First-principles data

1. WC-type molybdenum monocarbide: DFT-r2SCAN formation energy -0.16 eV per atom [observed: formation enthalpy = -8.4 kJ/mol (simple hexagonal, 298 K)]
2. BeAl2S4 [#227], point defect H_{i}: r2SCAN+rVV10, against HSE06's band edges interstitial hydrogen's donor level below the conduction-band bottom 1.23 eV, defect's acceptor level, above the valence-band top 1.92 eV, defect's deepest level, from the nearer band edge 1.23 eV
3. ε-titanium dihydride, (101) slab: r2SCAN+rVV10 work function 4.13 eV
4. cubic aluminum nitride [#216]: r2SCAN+rVV10 volume 10.4 Å³ per atom [observed: AlN (P63mc): volume = 10.43 Å³/atom (diffraction)]